Simulation summary

CaI2(0 0 1) surface in Pnnm, 6.8 Å thick film by DFT-r2SCAN → IP 6.10 eV
Al2CS(11-20) surface in R3m, 6.9 Å thick film by PET-OMAD-S (machine-learned potential) → surface energy 1.26 J/m²
Bi2Sb2Se3Te3 in Cm by DFT-PBEsol → calculated band gap Eg 0.18 eV
SrAuBi(11-20) surface in P6_3/mmc, 4.9 Å thick film by DFT-PBE → IP 3.86 eV
rock salt ZnO(1 1 0) surface, 12.1 Å thick film by DFT-HSE06 → IP 6.18 eV [experimental value: ZnO (P63mc): ionisation energy 7.82 eV (photoemission threshold)]
Cs4PdNiSb4 in C2/m by SevenNet-0 (machine-learned potential) → volume per atom 38.0 Å³ per atom
WTaSeTe3 in P3m1, In at the W position, site fraction 1/4 by DFT (LDA) (remark: doubtful: it includes the strain energy of another functional's geometry) → ΔE_sub 2.11 eV
Ta2NbP3(0 1 0) surface in Amm2, 6.6 Å thick film by DFT-PBEsol (remark: doubtful: the cells may differ in a second way, such as a distortion that only some of them made, so their differences needn't come from the stated change) → surface energy 2.67 J/m²
Ge5SnN8 in Pm, neutral N vacancy (site 4 of 8), 28-atom cell by DFT (LDA) (remark: doubtful) → total spin magnetic moment of the cell 0.001 μB, maximum spin magnetic moment on a single atom 0.000 μB
Sr2VO4, (001) film, about 13 Å thick, with Pb for the outermost Sr by DFT-r2SCAN → DOS within ~0.2 eV of EF 0.361 states/eV per atom, DOS spin polarization near EF 97.87 %, maximum spin magnetic moment on a single atom 0.793 μB
rock-salt LiCl in Fm-3m, neutral Cl vacancy, 32-atom cell, Li-rich by MACE-MPA-0+D3(BJ) (machine-learned potential) → formation energy -0.71 eV
CdHg4Se5 in I-4m2, (100) surface, 8.9 Å film by AM05 → electron affinity χ 4.58 eV
Ga3AsSb2(1 0 0) surface in Imm2, 8.6 Å thick film by DFT (LDA) → IP 4.77 eV
PtAl(1 1 0) surface in P4/mmm, 18.1 Å thick film by DFT-PBEsol → calculated band gap Eg 0.00 eV [experimental value: bulk PtAl (P213): band gap 0 eV (a metal, no gap)]
Pt2Mo-type VNi2(0 0 1) surface, 3.8 Å thick film by DFT-r2SCAN (remark: doubtful: it includes the strain energy of another functional's geometry) → surface energy 3.00 J/m²
V2N(1 1 0) surface in I4_1/amd, 5.6 Å thick film by DFT-PBEsol → mean NN distance 1.886 Å, film thickness (nucleus to nucleus) 4.255 Å, minimum nearest-neighbour distance 1.822 Å